Computed values

Calculations on PbIrNb (space group F-43m) (on the lattice of NbIrSn) with LDA yield a theoretical bandgap energy of 0.7 eV.
With r2SCAN+D3(BJ), we obtain for niobium disulfide (space group P63/mmc) (on the lattice of NbSe2) a theoretical bandgap energy of 0.0 eV. When unstrained NbS2 (phase not stated) is measured, the band gap is 0 eV (a metal, no gap).
Calculations on Sr2SeTe (space group R-3m) (on the lattice of Ca2SeTe) with HSE06 yield a theoretical bandgap energy of 2.1 eV.
With M06-2X, we obtain for Al3GaIn2As6 (space group P-4m2) (on the lattice of In2GaAl3Sb6) a theoretical bandgap energy of 2.0 eV.
With HSE06, we obtain for Ni4Lu3YSb4 (space group P-43m) a theoretical bandgap energy of 0.4 eV.
Calculations on Pd3PtSr2 (space group R-3m) (+0.8% biaxial strain in the (10-10) plane) with PBEsol yield a theoretical bandgap energy of 0.0 eV.
With vdW-DF2, we obtain for CuNb4 (space group Fmmm) a theoretical bandgap energy of 0.0 eV.
With optB88-vdW, we obtain for Sr3SeTe2 (space group Immm) a theoretical bandgap energy of 2.1 eV.
Calculations on VW3N4 (space group P3m1) with HSE06 yield a theoretical bandgap energy of 0.0 eV.
With mBJ, we obtain for AlGa4N5 (space group I-4) a theoretical bandgap energy of 3.3 eV. Experiment gives Al0.2Ga0.8N (alloy, wurtzite, P63mc) a band gap of 3.88 eV (film, 295 K, optical transmission).
Calculations on 1:2 ordered perovskite barium calcium tantalate with HSE06 yield a theoretical bandgap energy of 4.9 eV.
Calculations on InScCO (space group P63mc) with LDA yield a theoretical bandgap energy of 1.0 eV.
Calculations on Rb3KCs4Te4 (space group P-43m) with GW (G0W0@HSE06) yield a theoretical bandgap energy of 3.4 eV.
With HSE06, we obtain for HfTa2V3C3 (space group P3m1) a theoretical bandgap energy of 0.0 eV.
Calculations on Ga2In2S3Se (space group Cm) with r²SCAN yield a theoretical bandgap energy of 1.4 eV.
Calculations on Zn4YCd (space group P6/mmm) (on the lattice of MgYZn4) with MS2 yield a theoretical bandgap energy of 0.0 eV.